DFT results

When C11b WSi2 is calculated with LDA, the theoretical electronic band gap is 0.00 eV. Experimentally, WSi2 (hexagonal, P6222) has a band gap of 0.4 eV (film, resistivity vs temperature).

When SnPbSe2 [P4/mmm] is calculated with WC, the theoretical electronic band gap is 0.00 eV.

We ran r2SCAN+rVV10 on an atomically thin sheet of HgPSe3 [C2/c] (layer number N = 1) and found that its theoretical electronic band gap is 1.76 eV.

When TaVO5 [P2_1/m] is calculated with LDA, the theoretical electronic band gap is 1.50 eV.

We ran optB86b-vdW on rocksalt ZrN(001) (15.9 Å thick film) and found that its theoretical electronic band gap is 0.00 eV. As measured, bulk ZrN (Fm-3m) has a band gap of 0 eV (a metal, no gap).

When an atomically thin sheet of beta-GaS (layer number N = 1) is calculated with rev-vdW-DF2, the theoretical electronic band gap is 2.48 eV. In experiments on GaS (hexagonal layered, P63/mmc), the optical gap is 3.02 eV (few layers, film, 2 layers, UV-visible absorption spectroscopy).

We ran SCAN on Cd2SeS [P-4m2] and found that its theoretical electronic band gap is 1.15 eV.

When Tl2Ga2SeS3 [Pma2] is calculated with HSE06, the theoretical electronic band gap is 1.10 eV.

When K2SnTe3(001) [Cmce] (4.4 Å thick film) is calculated with AM05, the theoretical electronic band gap is 1.44 eV.

We ran rSCAN on TiNbFe4 [P6_3mc] (remark: doubtful) and found that its theoretical electronic band gap is 0.00 eV.

When PtAl7 [Fmmm] is calculated with PBE+rVV10L, the theoretical electronic band gap is 0.00 eV.

When NbAs2(110) [I4/mmm] (12.0 Å thick film) is calculated with PBE, the theoretical electronic band gap is 0.00 eV. Experimentally, bulk NbAs2 (C2/m) has a band gap of 0 eV (a metal, no gap).

When an atomically thin sheet of BiSbTe3 [P2/m] (2 layers thick) is calculated with HSE06@PBE, the theoretical electronic band gap is 0.69 eV.

When a sheet of MoSSe [P63mc] (3 layers) is calculated with r2SCAN, the theoretical electronic band gap is 0.29 eV. Measurements on MoSSe (P3m1) find an optical gap of 1.68 eV (film, 1 layer, photoluminescence).

When GeSiO4(010) [Pc] (15.3 Å thick film) is calculated with HSE06@PBE, the theoretical electronic band gap is 3.44 eV.

We ran revTPSS on YSc2In2N5 [I4mm] and found that its theoretical electronic band gap is 0.65 eV.

We ran r2SCAN on the (100) surface of ZrCuSiAs [P4/nmm] (7.3 Å film) and found that its theoretical electronic band gap is 0.00 eV.

We ran HSE06@PBE on SnSiO4 [Pmmm] and found that its theoretical electronic band gap is 3.73 eV.

When Cd2PI(11-20) [P3m1] (4.3 Å thick film) is calculated with PBEsol+D3, the theoretical electronic band gap is 2.25 eV.

We ran AM05 on MgCdZn2Se2S2 [Cm] and found that its theoretical electronic band gap is 1.66 eV.

When HfZrO4(010) [Pmmn] (5.4 Å thick film) is calculated with HSE06@PBE, the theoretical electronic band gap is 4.41 eV.

We ran r2SCAN+SOC on WTi3C4(11-20) [R-3m] (7.7 Å thick film) and found that its theoretical electronic band gap is 0.00 eV.

When K2PdBrCl3 [Amm2] is calculated with HSE06, the theoretical electronic band gap is 2.78 eV.

When PtPdSi2 [Pmn21] is calculated with RPBE, the theoretical electronic band gap is 0.00 eV.

We ran r2SCAN+rVV10 on GeH [P-3m1] and found that its theoretical electronic band gap is 1.27 eV.

When InGaN2 [P3m1] is calculated with GW (G0W0 from PBE), the theoretical electronic band gap is 0.91 eV. Experiment gives In0.5Ga0.5N (alloy, wurtzite, P63mc) a band gap of 1.75 eV (film, 295 K, optical absorption).

When SnSiGeC [Pmm2] is calculated with LDA, the theoretical electronic band gap is 0.00 eV.

We ran r2SCANh on HgSnCO(11-20) [R3m] (10.9 Å thick film) and found that its theoretical electronic band gap is 1.04 eV.

We ran HSE06@PBE on CaLaAlO4(100) [I4mm] (9.3 Å thick film) and found that its theoretical electronic band gap is 4.16 eV.

When wurtzite CdSe(10-10) [P6_3mc] (3.7 Å thick film) is calculated with HSE06@PBE, the theoretical electronic band gap is 2.54 eV. In the lab, bulk CdSe (P63mc) shows a band gap of 1.7 eV (bulk).

When monoclinic HfO2 [P2_1/c] is calculated with HSE06@PBE, the theoretical electronic band gap is 5.83 eV. Measurements on it find a band gap of 5.8 eV (monoclinic).

When an atomically thin sheet of HfS2 [P6_3/mmc] (2 layers thick) is calculated with PBE+D3(BJ), the theoretical electronic band gap is 0.69 eV. Measurements on bulk HfS2 (P-3m1) find a band gap of 1.9 eV.